Computed values

Si8GeC3 (Pm)
functional: PBEsol
volume: 15 Å³ per atom

(0 1 0) Ca2PtZn surface (Amm2, No. 38), 6.3 Å slab
functional: PBEsol
work function: 3.3 eV

orthorhombic GeS (Pnma), sheet, 2 layers
functional: rev-vdW-DF2
remark: doubtful
cleavage energy: 0.5 J/m²

β-Si3N4 (P63/m), (0001) surface, 7.3 Å film
functional: LDA
electron affinity: 4.3 eV
observed: Si3N4 (amorphous): electron affinity = 2.1 eV

In3NAsSb (P3m1, No. 156), neutral missing N atom, calculated in a cell of 24 atoms
functional: PBE+D3
density of states within about 0.4 eV of the Fermi level: 0.289 states/eV per atom

ordered Cd0.5Zn0.5S, (11-20)-cut slab, ≈8-Å-thick layer, indices in the ordered crystal's lattice basis
functional: HSE06@PBE
electron affinity: 3.7 eV

AlBAs2 (P-4m2, No. 115), neutral As on the Al site, calculated in a cell of 32 atoms
functional: PBE
mean outward shift of the defect site's first shell of neighbours: 0.126 Å
largest shift of a host atom: 0.138 Å

tetragonal PbTiO3, neutral missing Ti atom, calculated in a cell of 30 atoms
functional: HSE06
calculated widest gap near the Fermi level: 1.970 eV
calculated gap between filled and empty levels: 0.412 eV

(0 1 0) ordered Hf0.4Zr0.6N surface (Immm, No. 71), 9.1 Å slab
functional: PBE
density of states within about 0.2 eV of the Fermi level: 0.381 states/eV per atom

SbNbS4 (P-6m2), Br substituting for S (next to 3 Sb), 1 in 16
functional: PBE
remark: doubtful: it includes the strain energy of another functional's geometry
substitution energy: -1.1 eV

(1 0 0) ordered PbS0.5Se0.5 surface (Pmmn, No. 59), 4.3 Å slab
functional: PBE
surface energy: 0.2 J/m²

beta-Cu2P2O7 (C2/m), (110) surface, 15.6 Å film
functional: PBE
calculated band gap: 0.0 eV

2H-WTe2 (P63/mmc), sheet, 3 layers
functional: HSE06@PBE
electron affinity: 3.4 eV

In2GaAl3Sb6 (Cm, No. 8)
functional: r2SCAN
mean distance from Sb to its 4 nearest neighbours: 2.728 Å

(0 1 0) C54 TiSi2 surface (Fddd, No. 70), 10.2 Å slab
functional: LDA
work function: 4.6 eV
observed: TiSi2 (Fddd): work function = 4.53 eV (photoemission in ultrahigh vacuum)

Cu2InGaSe4 (I-4, No. 82), Cd-for-Ga substitution, substituted fraction x = 1/4
functional: PBE+D3(BJ)
remark: doubtful: it includes the strain energy of another functional's geometry
substitution energy: 0.5 eV